{"compound": "HfO₈Sn₃", "space_group": "C2/m, #12", "method": "PET-OMAD-S (machine-learned potential)", "GH [GPa]": 73.54, "Young's modulus E in the Hill approximation [GPa]": 195.6, "ν_VRH": 0.330, "polycrystalline P-wave velocity [km s⁻¹]": 6.216, "transverse acoustic velocity vT in polycrystalline form [km s⁻¹]": 3.133, "elastic-constant Debye temperature TD [K]": 453.9}
{"compound": "HfHgI₆", "space_group": "R3̄, #148", "method": "SevenNet-0+D3(BJ) (machine-learned potential)", "GH [GPa]": 5.04, "Young's modulus E in the Hill approximation [GPa]": 14.11, "C11 [GPa]": 32.00, "C12 [GPa]": 20.15, "C13 [GPa]": 17.50, "C33 [GPa]": 36.41}
{"compound": "ordered Mg₀.₂₅Hg₀.₇₅Se", "space_group": "I4̄2m, #121", "method": "DFT (r2SCAN)", "calculated density [g/cm³]": 6.817, "mean nearest-neighbour (NN) spacing [Å]": 2.615, "lattice parameter a [Å]": 6.122, "unit-cell parameter c [Å]": 12.24, "average Mg-site bond length (4 nearest neighbors) [Å]": 2.579}
{"compound": "As₄BeSi₂Zn", "space_group": "I4̄2m, #121", "method": "PET-OMAD-S (machine-learned potential)", "remark": "without LO-TO splitting", "ω_max(Γ) [cm⁻¹]": 536}
{"compound": "Ga₄HfSc₃Ta₄", "space_group": "I4mm, #107", "system": "-3% uniaxial strain along [100]", "method": "DFT (r2SCAN)", "remark": "doubtful", "energy difference ΔE with respect to the unstrained lattice [meV atom⁻¹]": 15.09}
{"compound": "alpha-gallia", "system": "+4.5% uniaxial strain along [1-100]", "method": "DFT (r2SCAN)", "lowest optical phonon frequency at Γ (imaginary shown as negative) [cm⁻¹]": 142.4, "⟨ε∞⟩": 4.081, "direction-averaged n(0)": 2.020, "experiment": "Ga2O3 (R-3c): refractive index 2.01 (film, 269 nm, at 633 nm, spectroscopic ellipsometry); unstrained Ga2O3 (α, corundum, R-3c): electronic permittivity 3.69"}
{"compound": "Zr5VAu2", "space_group": "P-4m2", "method": "PET-OMat-S (machine-learned potential)", "remark": "not the ground state; without LO-TO splitting", "ω_max(Γ) [cm⁻¹]": 241}
{"compound": "AuNiSn", "space_group": "I4/mmm, #139", "system": "-0.75% uniaxial strain along [100]", "method": "DFT (r2SCAN)", "V/N [Å³ per atom]": 17.2}
{"compound": "D019 Mg₃Y", "space_group": "P6₃/mmc, #194", "method": "hybrid DFT (HSE06)", "V/N [Å³ per atom]": 25.2}
{"compound": "In₂Te₃ (diindium tritelluride)", "space_group": "P2₁/m, #11", "system": "on the lattice of Sc2Te3", "method": "DFT (r2SCAN)", "mean nearest-neighbour (NN) spacing [Å]": 2.902, "average In-site bond length (6 nearest neighbors) [Å]": 2.976}
{"compound": "CuZn₂Zr₃", "space_group": "P4/mmm, #123", "method": "r2SCAN+rVV10", "V/N [Å³ per atom]": 17.8}
{"compound": "Ca₂CuZn₆", "space_group": "P3̄m1, #164", "method": "DFT (r2SCAN)", "phonon-limited in-plane resistivity ρab at 300 K [μΩ cm]": 25.94, "phonon-limited resistivity along the c axis at 300 K [μΩ cm]": 29.51, "EPC constant λ": 0.738, "electron mean free path at 300 K [nm]": 4.964}
{"compound": "ordered Cs₀.₅K₀.₅GaPb", "space_group": "P4mm, #99", "method": "DFT (r2SCAN)", "V/N [Å³ per atom]": 35.3}
{"compound": "Li₄NiZn₃", "space_group": "P4/mmm, #123", "method": "hybrid DFT (HSE06)", "density of states within about 0.2 eV of the Fermi energy [states/eV per atom]": 0.305}
{"compound": "Ga2Al2As2PSb", "space_group": "P2", "method": "hybrid DFT (HSE06)", "calculated E_gap [eV]": 1.14}
{"compound": "Ru₂TaZr", "space_group": "P4/mmm, #123", "method": "hybrid DFT (HSE06)", "calculated E_gap [eV]": 0.00}
{"compound": "MgTlAsCl6", "space_group": "P312", "system": "on the lattice of MgTlSbCl6", "method": "RS-DDH", "calculated E_gap [eV]": 5.18}
{"compound": "CaSnC4N4S4", "space_group": "C2", "system": "on the lattice of CaPbC4N4S4", "method": "PET-OMAD-S (machine-learned potential)", "remark": "without LO-TO splitting", "ω_max(Γ) [cm⁻¹]": 2023}
{"compound": "SrZnO₂ (strontium zincate)", "space_group": "R3̄m, #166", "system": "+1.2% biaxial strain in the (0001) plane", "method": "hybrid DFT (HSE06)", "V/N [Å³ per atom]": 19.4, "experiment": "unstrained SrZnO2 (Pnma): volume 13.90 Å³/atom (diffraction)"}
{"compound": "As₂GaIn₂Sb", "space_group": "P3̄m1, #164", "system": "+3.38% shear strain between [0001] and [1-100]", "method": "DFT (r2SCAN)", "remark": "doubtful: differences from other cells or methods may come from unequal k-meshes, smearings or other settings", "isotropically averaged Drude plasma energy [eV]": 5.942, "direction-averaged ρλ [10⁻¹⁶ Ω m²]": 13.97}
{"compound": "monoclinic indium orthotantalate", "system": "+0.5% uniaxial strain along [010]", "method": "DFT (r2SCAN)", "εs": 17.0}
{"compound": "Ga₃Ge₂O₁₄SbSr₃", "space_group": "P321, #150", "system": "+3% biaxial strain in the (0001) plane", "method": "r2SCAN+D3(BJ)", "remark": "without LO-TO splitting", "ω_max(Γ) [cm⁻¹]": 817}
{"compound": "AsCaClMg", "space_group": "R3̄m, #166", "method": "HSE06+BSE", "Eb (lowest direct exciton) [eV]": 0.509, "refractive index at 589 nm including excitonic effects": 2.593}
{"compound": "ordered Cd₀.₇₅Mg₀.₂₅S₀.₇₅Te₀.₂₅", "space_group": "R3m, #160", "method": "DFT (r2SCAN)", "V/N [Å³ per atom]": 27.0}